First-principles data

With HSE06, we obtain for LuAsOBr in P-3m1 a calculated band gap of 2.14 eV. With HSEsol, we obtain for PtPS in P2_1/c a volume of 17.1 Å³ per atom. With r2SCAN, we obtain for Ba2NbN3 in Cmc2_1 a calculated band gap of 1.86 eV. With HSE06, we obtain for PbS2O7 in P-1 a calculated least direct gap of 6.17 eV. Calculations on spinel ZnCo2S4 with r2SCAN yield a density of 4.70 g/cm³, an energy above competing phases of 5 meV/atom and a cohesive energy of 3.89 eV/atom. With r2SCAN, we obtain for manganese telluride in Cm a volume of 28.2 Å³ per atom. Experimentally, MnTe (P63/mmc) has a volume of 25.20 Å³/atom (diffraction). With r2SCAN, we obtain for tetragonal perovskite strontium zirconate a mass that the first step gives off as O2 of 18.8 %. With PBE force theorem, Monte Carlo, we obtain for Cs4CaCr3I12 in Im-3 (transition: Curie) a Curie temperature by the force theorem of 263 K. Calculations on Ti4Ta3V in Im-3m with r2SCAN yield a shear modulus of 25 GPa and a Young's modulus of 70 GPa. With HSE06, we obtain for Lu3ZnGa3Si2O14 in P321 a net magnetic moment of 0.00 μB per atom. With PBE, we obtain for LiCaGaF6 in P-31c a net magnetic moment of 0.00 μB per atom. Calculations on NaH2AsO4 in Cc with r²SCAN+rVV10 yield a volume of 10.4 Å³ per atom.